Simulation summary

r2SCAN run on Er6NiAl5O18 (P-1) (remark: 4f moments left out; the magnetic order is undecided) finished: largest atomic moment = 0.86 μB, magnetisation = 0.04 T, lead of parallel spins over the best other order = 0.0 meV per magnetic atom
r2SCAN+U+rVV10 run on MoScCu8Tl22Br48 (P-1, triclinic) (remark: the magnetic order is undecided) finished: largest atomic moment = 2.32 μB, magnetisation = 0.02 T, lead of parallel spins over the best other order = 0.0 meV per magnetic atom
r2SCAN run on Ce2Gd4NiO12 (P-1) finished: largest atomic moment = 6.83 μB, magnetisation = 0.00 T, lead of parallel spins over the best other order = -2 meV per magnetic atom
r2SCAN+U+rVV10 run on Fe6O7 (P1, triclinic) (remark: the magnetic order is undecided) finished: largest atomic moment = 3.80 μB, magnetisation = 0.08 T, lead of parallel spins over the best other order = -106 meV per magnetic atom
r2SCAN+rVV10 run on Cs8HO3 (R-3m) finished: largest atomic moment = 0.01 μB, magnetisation = 0.02 T, size of the spin polarisation at Fermi level = 27 %
r2SCAN+U run on NiMg3O4 (Cmmm, orthorhombic) finished: largest atomic moment = 1.69 μB, magnetisation = 0.00 T, lead of parallel spins over the best other order = -3 meV per magnetic atom
r2SCAN+U run on VCaO2 (R-3m, rhombohedral) finished: largest atomic moment = 2.20 μB, magnetisation = 0.00 T, lead of parallel spins over the best other order = -129 meV per magnetic atom
r2SCAN run on Al2TiHf (I4/mmm, tetragonal) finished: largest atomic moment = 0.47 μB, magnetisation = 0.00 T, size of the spin polarisation at Fermi level = 0.00 %, lead of parallel spins over the best other order = -9 meV per magnetic atom
r2SCAN run on D03 Mn3Si finished: largest atomic moment = 3.08 μB, magnetisation = 0.26 T, size of the spin polarisation at Fermi level = 100 %, lead of parallel spins over the best other order = -124 meV per magnetic atom [experiment: ordered moment = 1.72 μB (single crystal, for Mn, single-crystal neutron diffraction)]
r2SCAN+rVV10 run on BaYO2 (P63/mmc) (remark: the magnetic order is undecided) finished: largest atomic moment = 0.16 μB, magnetisation = 0.11 T, size of the spin polarisation at Fermi level = 4 %
r2SCAN run on CaCrTeO6 (P-31c) finished: largest atomic moment = 1.64 μB, magnetisation = 0.00 T, lead of parallel spins over the best other order = -1 meV per magnetic atom
r2SCAN run on Ni16Fe7B6 (I4/mmm, tetragonal) finished: largest atomic moment = 3.35 μB, magnetisation = 1.06 T, size of the spin polarisation at Fermi level = 41 %, lead of parallel spins over the best other order = 23 meV per magnetic atom
r2SCAN run on Ni5Ac (P6/mmm, hexagonal) finished: largest atomic moment = 0.50 μB, magnetisation = 0.25 T, size of the spin polarisation at Fermi level = 56 %, lead of parallel spins over the best other order = 25 meV per magnetic atom
HSE06 run on CrAsO4 (I41md, tetragonal) finished: largest atomic moment = 2.38 μB, magnetisation = 0.00 T, lead of parallel spins over the best other order = -12 meV per magnetic atom
r2SCAN run on Al3Mo (Immm, orthorhombic) finished: largest atomic moment = 0.52 μB, magnetisation = 0.00 T, size of the spin polarisation at Fermi level = 0.00 %, lead of parallel spins over the best other order = -13 meV per magnetic atom
r2SCAN run on CsHf2TaS6 (P63/mcm) finished: largest atomic moment = 0.42 μB, magnetisation = 0.00 T, size of the spin polarisation at Fermi level = 0.00 %, lead of parallel spins over the best other order = -9 meV per magnetic atom
r2SCAN run on Ni2Pt3Au2 (I4/mmm) (remark: the magnetic order is undecided) finished: largest atomic moment = 1.04 μB, magnetisation = 0.00 T, size of the spin polarisation at Fermi level = 0.00 %, lead of parallel spins over the best other order = -3 meV per magnetic atom
r2SCAN run on InMn3C (Pm-3m, cubic) (remark: the magnetic order is undecided) finished: largest atomic moment = 3.20 μB, magnetisation = 0.00 T, size of the spin polarisation at Fermi level = 0.00 %, lead of parallel spins over the best other order = -1 meV per magnetic atom
r2SCAN run on MnFeGe (P-62m) finished: largest atomic moment = 3.32 μB, magnetisation = 1.55 T, size of the spin polarisation at Fermi level = 67 %, lead of parallel spins over the best other order = 48.2 meV per magnetic atom
r2SCAN run on SnNbCo2 (Fm-3m, cubic) finished: largest atomic moment = 1.45 μB, magnetisation = 0.60 T, size of the spin polarisation at Fermi level = 93 %, lead of parallel spins over the best other order = 85 meV per magnetic atom [experiment: saturation moment per atom = 0.172 μB]
r2SCAN run on Ti9O17 (Cmcm, orthorhombic) (remark: the magnetic order is undecided) finished: largest atomic moment = 0.47 μB, magnetisation = 0.00 T, size of the spin polarisation at Fermi level = 0.00 %, lead of parallel spins over the best other order = -1 meV per magnetic atom
r2SCAN run on Ti6BN3 (P21/m, monoclinic) (remark: the magnetic order is undecided) finished: largest atomic moment = 0.08 μB, magnetisation = 0.03 T, size of the spin polarisation at Fermi level = 4 %, lead of parallel spins over the best other order = 0.0 meV per magnetic atom
r2SCAN run on PtNi3N (Pm-3m, cubic) finished: largest atomic moment = 0.43 μB, magnetisation = 0.34 T, size of the spin polarisation at Fermi level = 48 %, lead of parallel spins over the best other order = 4 meV per magnetic atom
r2SCAN run on FeAgS2 (Pna21, orthorhombic) finished: largest atomic moment = 3.39 μB, magnetisation = 0.00 T, lead of parallel spins over the best other order = -505 meV per magnetic atom
r2SCAN run on Ti47VBeGe47 (Pm) (remark: the magnetic order is undecided) finished: largest atomic moment = 0.50 μB, magnetisation = 0.00 T, size of the spin polarisation at Fermi level = 1 %
r2SCAN run on Ag3As2O7 (Pnma) finished: largest atomic moment = 0.14 μB, magnetisation = 0.04 T, size of the spin polarisation at Fermi level = 29 %
r2SCAN run on Ta4InTe8 (R3m, rhombohedral) (remark: the magnetic order is undecided) finished: largest atomic moment = 0.28 μB, magnetisation = 0.03 T
r2SCAN run on GdLa17O24Cl6 (P1, triclinic) (remark: the magnetic order is undecided) finished: largest atomic moment = 6.82 μB, magnetisation = 0.08 T, lead of parallel spins over the best other order = 0.0 meV per magnetic atom
r2SCAN run on TiO (Pm-3m, cubic) finished: largest atomic moment = 0.22 μB, magnetisation = 0.21 T, size of the spin polarisation at Fermi level = 14 %, lead of parallel spins over the best other order = 7.4 meV per magnetic atom
r2SCAN run on GaMn2MgSiTe6 (P31c, trigonal) finished: largest atomic moment = 4.35 μB, magnetisation = 0.34 T, size of the spin polarisation at Fermi level = 100 %, lead of parallel spins over the best other order = 43 meV per magnetic atom
r2SCAN+U run on Ta6IrCr5O24 (P2/m, monoclinic) (remark: the magnetic order is undecided) finished: largest atomic moment = 2.45 μB, magnetisation = 0.09 T, lead of parallel spins over the best other order = -5 meV per magnetic atom
r2SCAN run on HgAuMn (P4/nmm, tetragonal) finished: largest atomic moment = 4.29 μB, magnetisation = 0.95 T, size of the spin polarisation at Fermi level = 1 %, lead of parallel spins over the best other order = 18 meV per magnetic atom